Calculated properties

Within DFT (PBEsol), LiLa2RuO6 (space group C2/m) (-1.2% biaxial strain in the (001) plane) is found to have a volume per atom of 11.7 Å^3/atom. When unstrained LiLa2RuO6 (P21/c) is measured, the volume is 12.20 Å³/atom (diffraction).

InGaPSb (space group P2221) was studied in PET-OMat-S+D3(BJ) (machine-learned potential), where its volume per atom equals 27.1 Å^3/atom.

Within r2SCAN meta-GGA, ZrNb3Si2 (space group Fmm2) is found to have a volume per atom of 16.9 Å^3/atom.

Within EAM (force field), Pd7Al3 (space group C2/m) is found to have a volume per atom of 15.3 Å^3/atom.

Be3Zn3SeTe5 (space group P3m1) was studied in MACE-MPA-0 (machine-learned potential), where its volume per atom equals 25.4 Å^3/atom.

YFe2Ge2 (space group I4/mmm) was studied in MACE-MPA-0 (machine-learned potential), where its volume per atom equals 16.0 Å^3/atom.

Within DFT (PBEsol), Y4LuP5 (space group I4/m) (+2% biaxial strain in the (001) plane) is found to have a volume per atom of 22.4 Å^3/atom.

ScCu4Cd (space group F-43m) was studied in r2SCAN-L, where its volume per atom equals 14.6 Å^3/atom.

Within SCAN, PbTe (space group P63/mmc) (-2% uniaxial strain along [0001]) is found to have a volume per atom of 34.5 Å^3/atom. When unstrained PbTe (Fm-3m) is measured, the volume is 29.18 Å³/atom (diffraction).

Cu3AuPd6 (space group C2) was studied in SevenNet-l3i5 (machine-learned potential), where its volume per atom equals 14.8 Å^3/atom.

SrCu2O2 (space group I41/amd) (+1% biaxial strain in the (110) plane) was studied in HSE06 hybrid DFT, where its volume per atom equals 15.0 Å^3/atom.

Within r2SCAN meta-GGA, Hf2GaC (space group R3m) is found to have a volume per atom of 16.3 Å^3/atom.

Sn4B2TeSe (space group P-6m2) was studied in HSE06 hybrid DFT, where its volume per atom equals 20.4 Å^3/atom.

Within N12, LaIn2BiTe4 (space group P2/m) is found to have a volume per atom of 35.1 Å^3/atom.

Within PET-MAD-S 1.6 (machine-learned potential), stannite Cu2HgGeS4 is found to have a volume per atom of 19.9 Å^3/atom. In the lab, it shows a volume of 19.84 Å³/atom (diffraction).

Within DFT (PBEsol), V2O (space group P-3m1) is found to have a volume per atom of 10.2 Å^3/atom.

CS2 (space group Cmce) (+4.5% biaxial strain in the (010) plane) was studied in PET-OMat-S+D3(BJ) (machine-learned potential), where its volume per atom equals 26.6 Å^3/atom.

Ga3AlTeSe3 (space group P3m1) (+1% biaxial strain in the (0001) plane) was studied in rev-vdW-DF2, where its volume per atom equals 26.8 Å^3/atom.

In4P2BiSb (space group Pmm2) was studied in MACE-MPA-0+D3(BJ) (machine-learned potential), where its volume per atom equals 31.0 Å^3/atom.

Within PET-OMat-S (machine-learned potential), Ba2SrCu3As3 (space group R32) (R32 order with 67% unlike pairs) is found to have a volume per atom of 24.8 Å^3/atom.

Within rVV10, W2N3 (space group P63/mmc) (+1.2% uniaxial strain along [0001]) is found to have a volume per atom of 11.7 Å^3/atom.

Within CAM-B3LYP, Sr3SiS (space group Pm-3m) is found to have a volume per atom of 34.7 Å^3/atom.

Ta4Co (space group Ibam) was studied in EAM (force field) (remark: doubtful: it relaxed to a cell whose proportions differ from the given one's by over 8%), where its volume per atom equals 16.1 Å^3/atom.

Hf5Ta (space group P-62m) was studied in DFT (PBEsol), where its volume per atom equals 20.9 Å^3/atom.

Within HSE06 hybrid DFT, Ru2CuAl4 (space group I4/mmm) is found to have a volume per atom of 14.2 Å^3/atom.

Within MACE-MPA-0+D3(BJ) (machine-learned potential), NaCuBi2O2S2 (space group P-4m2) is found to have a volume per atom of 16.8 Å^3/atom.

Within DFT (PBEsol), RuCo4Cu4 (space group I4/mmm) is found to have a volume per atom of 11.2 Å^3/atom.

GeHF3 (space group P63) (at 8 GPa) was studied in HSE06+D3, where its volume per atom equals 10.5 Å^3/atom.

Au2Se (space group Pn-3m) was studied in HSE06 hybrid DFT, where its volume per atom equals 28.7 Å^3/atom.

C11H7N (space group P21) (+1.5% biaxial strain in the (001) plane) was studied in r2SCAN+D4 (remark: doubtful: the cell isn't fully relaxed), where its volume per atom equals 10.2 Å^3/atom. As measured, unstrained C11H7N (P21) has a volume of 10.20 Å³/atom (100 K, diffraction).

Within r2SCAN meta-GGA, FeBiO4 (space group I41/a) (at 6 GPa) is found to have a volume per atom of 11.6 Å^3/atom.

Within SevenNet-0 (machine-learned potential), Ag2Sb2SeS5 (space group Cm) is found to have a volume per atom of 26.2 Å^3/atom.